Sr3Ca3Pb10 (C2) by r2SCAN -> volume 32.1 Å³/atom
Cu<sub>2</sub>Mo (I4/mmm, no. 139) by PBEsol -> density of states within about 0.2 eV of the Fermi level 0.635 states/eV per atom, mean Fermi velocity 5.332 10⁵ m/s, shear modulus (Hill average) 70.43 GPa, Young's modulus (Hill average) 189.6 GPa, elastic constant C11 303.3 GPa, elastic constant C12 143.8 GPa
α-nitrogen (N) by HSE06+D3(BJ) -> theoretical smallest direct gap 9.474 eV [observed: N2 (Pa-3): optical gap = 8.5 eV (film, 6 K, VUV absorption)]
ordered Si<sub>0.5</sub>Sn<sub>0.5</sub> (F-43m, no. 216), +1.5% (111) biaxial strain by r2SCAN -> electron effective mass 0.13 m_e
Zn<sub>6</sub>S<sub>5</sub>Te (C2, no. 5) by PBEsol -> electron effective mass 0.15 m_e
SiO2 (P21), +3% shear strain between [100] and [010] by DD-PBE0 -> theoretical band gap 10.29 eV [observed: unstrained SiO2 (hexagonal, P3121): band gap = 8.9 eV (direct)]
MnEr<sub>2</sub>BaO<sub>5</sub> (Immm, no. 71) by r2SCAN -> formation energy -3.14 eV/atom
SnSi8C (R3m), at 3 GPa by r2SCAN -> change in volume -3.050 %
BaCrS2 (P4/nmm) by r2SCAN -> formation energy -1.66 eV/atom
ruthenium(IV) sulfide (P6<sub>3</sub>/mmc, no. 194) by TPSS -> density of states within about 0.2 eV of the Fermi level 0.853 states/eV per atom
FeSi-type SnRh, at 4.5 gigapascals by HSE06 -> theoretical band gap 0.00 eV
AuAsS (Pca21), +3% biaxial strain in the (001) plane, other dimensions held by HSE06+D3 (remark: doubtful: two programs disagree under rev-vdW-DF2) -> energy relative to the unstrained cell 13.04 meV/atom